Calculated properties

MgCdZnSe3 [P63mc] by SCAN+rVV10 -> ΔHf -0.93 eV/atom
In₃Ga₂NSb₄ [Imm2, #44] by PET-MAD-S 1.6 (machine-learned potential) (remark: without LO-TO splitting) -> highest phonon wavenumber at q = 0 (without LO–TO splitting) 346 1/cm
C₆H₆AlIO₂ [P-1, #2], at 1 gigapascals by rVV10 -> V/N 11.5 Å3/atom
PdAu₃Ga₆ [P3m1, #156], at 4 gigapascals by r2SCAN meta-GGA -> relative volume change -3.593 %
La₆IrO₁₂ [R-3, #148] by HSE06 hybrid DFT -> magnetic moment 0.05 μB per atom
Bi₂RuTiO₆ [R-3m, #166], at 3 gigapascals by HSEsol -> computed bandgap energy 0.64 eV
GeSb₂Te₄, ultrathin sheet, -2% uniaxial strain along the shortest lattice vector by r2SCAN meta-GGA -> computed direct band gap 0.490 eV
CaCoC [P4/nmm, #129] by DFT-LDA -> DOS near EF (about ±0.2 eV) 0.438 states/eV per atom
MoVSi [Pnma, #62] by HSE06 hybrid DFT (remark: doubtful: it includes the strain energy of another functional's geometry) -> ΔHf -0.50 eV/atom
Mn₅Ru [Amm2, #38] by HSE06 hybrid DFT (remark: doubtful: it relaxed to a cell whose proportions differ from the given one's by over 8%) -> DOS near EF (about ±0.2 eV) 0.831 states/eV per atom
Sn₂Pb₃S₂Se₃ [R3m, #160] by r2SCAN-L (remark: doubtful: it includes the strain energy of another functional's geometry) -> ΔHf -0.57 eV/atom
O [P4₂/mnm, #136] by HSE06+D3 -> largest on-site spin moment 0.830 Bohr magnetons
Cr3WB4 [Pc], +2.4% biaxial strain in the (001) plane, other dimensions held by MGGAC -> computed bandgap energy 0.00 eV
B₈P₆SbAs [Amm2, #38], under uniaxial strain of -2.4% in the [001] direction by PET-OMAD-S (machine-learned potential) -> V/N 12.3 Å3/atom
Al₆N₄PAs [P3m1, #156] by HSE06 hybrid DFT (remark: doubtful: it includes the strain energy of another functional's geometry) -> ΔHf -0.90 eV/atom
Ru₂Co₃PtAl₂ [Pmmm, #47] by PBEsol+DMFT -> max. long-lived d moment (PM state) 0.466 Bohr magnetons, highest instantaneous on-site magnetic moment of the d electrons 1.540 Bohr magnetons, quasiparticle mass enhancement 1/Z 1.558
MgHgPb2As4 [I-4], on the lattice of MgHgSn2As4 by DFT (PBEsol) -> bulk elastic modulus 60 GPa
SrS₃ [Aea2, #41], ε_biax = -1.2% in the (001) plane by DFT (PBEsol) -> hole effective mass (harmonic mean over directions) 0.660 m₀, strain energy per atom 1.221 meV atom⁻¹, average of the two in-plane principal stresses (tension taken as positive) -0.689 GPa
Ta₃W [Immm, #71], shear strain of +1.8% between the [100] and [010] directions by HSE06 hybrid DFT -> computed bandgap energy 0.00 eV
C₆H₁₂N₂O₈ [P-1, #2], at 2 gigapascals by r2SCAN+D3(BJ)-ATM (remark: doubtful) -> electron effective mass m* 4.24 m₀
C₅₂H₄₆O₄ [P-1, #2] by r2SCAN+rVV10 (remark: doubtful: the cell isn't fully relaxed) -> computed direct band gap 2.061 eV
NbSn₃Se₇Te [P3m1, #156] by r2SCAN meta-GGA (remark: doubtful: it includes the strain energy of another functional's geometry) -> ΔHf -0.28 eV/atom
La₂NiP [Pnma, #62] by DFT (PBEsol) -> ΘD (elastic) 257.6 K
Ba₂CuFeO₃S [P4/nmm, #129], ε_biax = -2.4% in the (100) plane by HSE06 hybrid DFT -> magnetic moment 0.62 μB per atom
Nb₃Ir [Pm-3n, #223] by HSE06 hybrid DFT -> DOS near EF (about ±0.2 eV) 0.275 states/eV per atom
HfPd₂Cu [P4/mmm, #123] by r2SCAN meta-GGA -> V/N 15.6 Å3/atom
ZrRhAl₅ [P4/mmm, #123], ε_biax = -2.4% in the (100) plane by SevenNet-l3i5 (machine-learned potential) -> strain energy per atom 12.55 meV atom⁻¹, average of the two in-plane principal stresses (tension taken as positive) -5.001 GPa
α-cristobalite GeO₂ [P4₁2₁2, #92], under uniaxial strain of -1.6% in the [110] direction by B3PW91 -> computed bandgap energy 5.58 eV; vs measured: unstrained GeO2 (rutile, P42/mnm): band gap 4.6 eV (single crystal, spectroscopic ellipsometry)
Mg₄Hg₃Se₃Te₄ [R3m, #160], fixed Cd₄Hg₃Se₃Te₄ cell by HSE06 hybrid DFT -> computed direct band gap 0.843 eV
HfPd5Al4 [P4/mmm] by r2SCAN meta-GGA (remark: doubtful) -> unit-cell edge length c 16.00 angstrom
NiAg₆ [I4/mmm, #139] by EV93 -> DOS near EF (about ±0.2 eV) 0.446 states/eV per atom
Be₈CoIrAl₂ [P-4m2, #115], under uniaxial strain of +0.5% in the [100] direction by DFT (PBEsol) -> V/N 9.1 Å3/atom